Se2Te2V3 [C2/m], ferromagnetically ordered | DFT-PBEsol | ΔH_f: -0.58 eV/atom
Sc2MnNi2 [Immm] | DFT-PBEsol (remark: not the ground state) | net spin moment: 0.56 Bohr magnetons per atom
Fe2Co3In [C2/m] | PET-OMat-S (machine-learned potential) | cell volume per atom: 12.8 A^3/atom
K2CO3 [P21/m] | DFT-HSE06 | calculated min. direct gap: 5.553 eV
AlCTi2 [R3m] | DFT-HSE06 (remark: doubtful: it includes the strain energy of another functional's geometry) | ΔH_f: -0.82 eV/atom
IrV5 [Cmmm], at 8 gigapascals | BEEF-vdW | reflectance R at λ = 589 nm: 61.44 % | 589 nm refractive index: 3.443 | absorption index k at 589 nm: 3.996 | 193 nm refractive index: 1.050 | absorption index k at 193 nm: 2.553
Ag2In3Bi [Fmm2] | PET-OMat-S (machine-learned potential) | ΔH_f: -0.01 eV/atom
NiP2W [P63/mmc] | HSE12s | near-Fermi-level density of states (DOS, window half-width ≈ 0.2 eV): 0.179 states/eV per atom | arithmetic mean of the Voigt and Reuss shear moduli: 123.8 GPa | isotropic Young's modulus in the Voigt–Reuss–Hill (VRH) scheme: 311.6 GPa | C11: 354.8 GPa | C12: 134.4 GPa | C13: 150.0 GPa
CuIn2NaSe2Te2 [C2] | DFT-HSE06 | calculated band gap E_g: 1.21 eV
Al6Cu3Pt [P3m1], under biaxial strain of +1.2% in the (0001) plane | DFT-r2SCAN | strain component in the direction normal to (0001): -0.503 %
Mn6C2O [P-421m] | DFT-PBEsol | net spin moment: 1.26 Bohr magnetons per atom
BaPdS2 [Cmcm], -3% biaxial strain in the (001) plane | TASK | calculated min. direct gap: 0.948 eV
C4HfPTa4 [I4/mmm] | DFT-r2SCAN | density ρ: 13.10 g/cm^3 | mean nearest-neighbor separation: 2.200 Å | lattice parameter along the a axis: 3.288 Å | lattice parameter c: 23.01 Å | mean bond length between the Ta site and its 6 nearest neighbours: 2.308 Å
V12W2SiGe [Fm-3] | vdW-DF2 | ΔH_f: -0.10 eV/atom
Ga [R-3m] | PET-MAD-S 1.6 (machine-learned potential) | cell volume per atom: 21.5 A^3/atom [measured: Ga (Cmcm): volume = 18.68 Å³/atom (257 K, diffraction)]
Cs2SnGeI6 [R3m], -1% uniaxial strain along [11-20] | PET-MAD-S 1.6 (machine-learned potential) (remark: doubtful: the cells may differ in a second way, such as a distortion that only some of them made, so their differences needn't come from the stated change) | cell volume per atom: 46.0 A^3/atom
FeMoV6 [P4/mmm] | DFT-PBEsol | calculated band gap E_g: 0.00 eV
Ga5InN6 [Pmm2] | DFT-r2SCAN | arithmetic mean of the Voigt and Reuss shear moduli: 99.13 GPa | isotropic Young's modulus in the Voigt–Reuss–Hill (VRH) scheme: 252.2 GPa | Voigt-Reuss-Hill Poisson ratio ν_VRH: 0.272 | empirically predicted hardness H_V: 14.97 GPa | polycrystalline longitudinal elastic wave velocity v_l: 7.098 km s⁻¹
ZrWS3Se [Pm], +4.5% uniaxial strain along [001] | TM | near-Fermi-level density of states (DOS, window half-width ≈ 0.2 eV): 0.655 states/eV per atom
AuMn5Pt4 [P4/mmm], AFM, alternating (110) planes | DFT-r2SCAN | near-Fermi-level density of states (DOS, window half-width ≈ 0.4 eV): 0.325 states/eV per atom | highest spin moment of any atom: 4.215 μ_B | E − E_FM (FM-initialized reference): -101.5 meV per Mn atom
CaSe4Sr [P4/nbm] | DFT-HSE06 | calculated band gap E_g: 1.43 eV
TaSn3Se8 [P3m1] | rev-vdW-DF2 (remark: doubtful: the average over energy may be far from the value at the Fermi level itself, and can even change the other way) | near-Fermi-level density of states (DOS, window half-width ≈ 0.4 eV): 0.248 states/eV per atom
BiK4Na2P [P-6m2] | WC | cell volume per atom: 34.5 A^3/atom
Ag3Cl5 [C2/m] | vdW-DF2 | ΔH_f: -0.63 eV/atom
Ag2MnO6Se [R3], ++− spin pattern | DFT-PBEsol | highest spin moment of any atom: 2.592 μ_B | ΔE vs. the calculation with initially parallel spins: 1.554 meV per Mn atom
Pt3Mn4 [R3] | DFT-r2SCAN (remark: not the ground state) | near-Fermi-level density of states (DOS, window half-width ≈ 0.2 eV): 0.585 states/eV per atom | spin polarization around the Fermi energy: -41.72 % | arithmetic mean of the Voigt and Reuss shear moduli: 55.10 GPa | isotropic Young's modulus in the Voigt–Reuss–Hill (VRH) scheme: 146.1 GPa | C11: 237.0 GPa | C12: 101.0 GPa
Cr2HfN2V [Amm2], cell parameters taken from HfVMo2N2 | optB86b-vdW | near-Fermi-level density of states (DOS, window half-width ≈ 0.2 eV): 0.869 states/eV per atom | spin polarization around the Fermi energy: -2.39 % | highest spin moment of any atom: 1.542 μ_B
Al7N3As3Sb [Imm2] | PET-OMAD-S (machine-learned potential) | frequency of the lowest Γ-point optical mode (negative values denote imaginary frequencies): 55.06 cm⁻¹
RbSbSr [P63/mmc] | MACE-MPA-0 (machine-learned potential) | frequency of the lowest Γ-point optical mode (negative values denote imaginary frequencies): 51.42 cm⁻¹
Co5MoNiTi [Pmm2] | DFT-r2SCAN (remark: doubtful) | calculated band gap E_g: 0.00 eV
MoNb2V3 [R-3m] | OFR2 | near-Fermi-level density of states (DOS, window half-width ≈ 0.2 eV): 0.793 states/eV per atom
InLuSe2 [R-3m] | DFT-PBEsol | C13: 29.23 GPa | C33: 86.68 GPa | C44: 29.26 GPa | Voigt-Reuss-Hill Poisson ratio ν_VRH: 0.250 | polycrystalline longitudinal elastic wave velocity v_l: 3.351 km s⁻¹ | isotropic aggregate V_S: 1.934 km s⁻¹